Computed values

Q: What does DFT-r2SCAN give for Ir2AgTi (P4/mmm, no. 123) (remark: without LO-TO splitting)?
A: The highest phonon wavenumber at q = 0 (without LO–TO splitting) is 221 cm⁻¹.

Q: What does DFT-PBEsol give for calcite-type zinc(II) carbonate (remark: without LO-TO splitting)?
A: The highest phonon wavenumber at q = 0 (without LO–TO splitting) is 1405 cm⁻¹.
In experiments on it, the highest zone-centre phonon is 1408 cm⁻¹ (powder, Raman).

Task: estimate the PET-OMAD-S (machine-learned potential) result for rock-salt niobium(IV) carbide (uniaxial [110] strain of +1.2%) (remark: without LO-TO splitting).
Answer: highest phonon wavenumber at q = 0 (without LO–TO splitting) 526 cm⁻¹
In the lab, unstrained NbC (Fm-3m) shows a zone-centre TO phonon of 17 THz (zone-centre optical mode, TO and LO not distinguished).

Q: What does DFT (LDA) give for ZnHgSeTe (R3m, no. 160) (remark: without LO-TO splitting)?
A: The highest phonon wavenumber at q = 0 (without LO–TO splitting) is 182 cm⁻¹.

Q: What does DFT-PBEsol give for cubic tripotassium bismuthide (remark: without LO-TO splitting)?
A: The highest phonon wavenumber at q = 0 (without LO–TO splitting) is 112 cm⁻¹.

Q: What does DFT (LDA) give for beta-mercuric sulfide (remark: without LO-TO splitting)?
A: The highest phonon wavenumber at q = 0 (without LO–TO splitting) is 184 cm⁻¹.
When HgS (F-43m) is measured, the highest zone-centre phonon is 177 cm⁻¹ (film, optical spectra).

Task: estimate the DFT-PBEsol result for Hg2STe (P-4m2) (remark: without LO-TO splitting).
Answer: highest phonon wavenumber at q = 0 (without LO–TO splitting) 211 cm⁻¹

Task: estimate the DFT-PBEsol result for Cs2AgBiBr6 (Fm-3m) (at 1.5 GPa) (remark: without LO-TO splitting).
Answer: highest phonon wavenumber at q = 0 (without LO–TO splitting) 192 cm⁻¹
Experiment gives Cs2AgBiBr6 (Fm-3m) at ambient pressure a highest zone-centre phonon of 175 cm⁻¹ (single crystal, Raman spectroscopy at 532 nm).